Simulation summary

Crystal; Symmetry; Case; lab value; Theory; Remark; Magnetic moment [μB/atom]
Mn-Al compound MnAl2; P6/mmm; -; -; DFT-PBEsol; not the ground state; 0.49
Sr-Co-Al compound SrCo3Al2; P6/mmm; -; -; DFT-HSE06; -; 0.83
Mg-Li-Ni compound Mg2LiNi; P4/mmm; using the Mg2PdNi cell parameters; -; DFT-r2SCAN; -; 0.00
Cu2Sb-type MnAlGe; P4/nmm; +2% biaxial strain in the (110) plane, other dimensions held; unstrained MnAlGe (Cu2Sb type, P4/nmm): saturation moment per atom 0.567 μB (spontaneous moment); HSE12; -; 1.33
V-Pd-Rh compound V2Pd5Rh; I4/mmm; -; -; WC; -; 0.19
AcCuSeO6; P312; -; -; mBEEF; -; 0.22
Cr-Ru-Sn compound CrRu2Sn; R-3m; -; -; PBEsol+SOC; -; 0.00
L10 NiPt; -; -; Ni0.5Pt0.5 (alloy, Fm-3m): saturation moment per atom 0.22 μB (average moment per atom); DFT-HSE06; -; 0.77
TaMoS3Te; P3m1; (0001) plane strained biaxially by +2%, remaining dimensions unchanged; -; DFT (LDA); -; 0.00
KReCl6 (potassium rhenium chloride); R-3; -; -; DFT-PBEsol; -; 0.25
CrWPt2; C2/m; -; -; DFT-PBEsol; -; 0.38
Mn3HgTe4 (manganese mercury telluride); R3m; -; -; DFT-r2SCAN; not the ground state; 1.88